DFT results

Q: What does LDA give for a (0001) film of Cu3Sn (about 9 Å thick, with Ga for the outermost Sn)?
A: The vacuum work function is 5.0 eV.

Q: What does LDA give for the (110) surface plane of RuCuAl₂ intermetallic (P4/mmm, #123) (slab thickness = 6.4 Å)?
A: The vacuum work function is 4.9 eV.

Q: What does PBEsol give for the (100) surface plane of thorium copper silicide (ThCu₂Si₂) (P4/nmm, #129) (slab thickness = 6.1 Å)?
A: The vacuum work function is 4.1 eV.

Q: What does PBEsol give for the (112̄0) surface plane of titanium tantalum silicide (TiTaSi₂) (P6̄m2, #187) (slab thickness = 5.8 Å)?
A: The vacuum work function is 3.5 eV.

Task: estimate the PBE result for the (101̄0) surface plane of 3R-RhCuO₂ (slab thickness = 4.5 Å).
Answer: vacuum work function 5.6 eV

Measurements on LaFeSi (P4/nmm) find a work function of 3.2 eV (powder).
Q: What does r2SCAN give for the (100) surface of LaFeSi (P4/nmm) (8.1 Å film) (remark: doubtful)?
A: The vacuum work function is 3.2 eV.

As measured, the (0001) surface of Ti (P63/mmc) has a work function of 4.45 eV (hcp, (0001) face).
Task: estimate the PBE result for the (0001) surface plane of α-titanium (P6₃/mmc, #194) (slab thickness = 6.9 Å).
Answer: vacuum work function 4.4 eV

Task: estimate the r2SCAN+D3(BJ) result for a two-dimensional crystal of tungsten molybdenum rhenium sulfide (WMoReS₆) (Cm, #8) (2L).
Answer: vacuum work function 4.3 eV